DFT results

crystal, space group, measured, method, formation energy [eV/atom]
Cs2PdAu, P-3m1, -, r2SCAN+rVV10, -0.2
Hf2Ta5Pd, P4/mmm, -, GGA-PBE, -0.2
RbTaB6O12, R-3, -, r2SCAN+rVV10, -2.7
ordered Hf0.25Zr0.75, Pm-3m, -, r2SCAN+rVV10, 0.1
SrHg2GeF6, Fm-3m, -, r²SCAN, -2.5
Zr2N2ICl, Pmm2, -, r2SCAN+rVV10, -1.9
LiLuMgN2, P3m1, -, r²SCAN, -1.3
Cs2ScBrF4, P4/mmm, -, r2SCAN+rVV10, -3.5
Zn2(BO3)(OH), P2_1, "formation enthalpy = -3030 kJ/mol for Zn4B2H2O8 (powder, solution calorimetry in hydrochloric acid)", r²SCAN, -1.8
HgTl2, I4/mmm, -, r²SCAN, 0.0
Na2Te4O9, P-1, -, r²SCAN, -1.3
Sc3WC4, I4/mmm, -, r²SCAN, -0.5
Cs2S3, Cmc2_1, -, r2SCAN+rVV10, -1.0
cubic CoO, Fm-3m, formation enthalpy = -237.9 kJ/mol, HSE06, -1.5
LiI, P4/nmm, "LiI (Fm-3m): formation enthalpy = -64.8 kcal/mol (single crystal, 298 K)", HSE06+D3, -1.3
NaLi2PH2, Pmc21, -, r2SCAN+rVV10, -0.4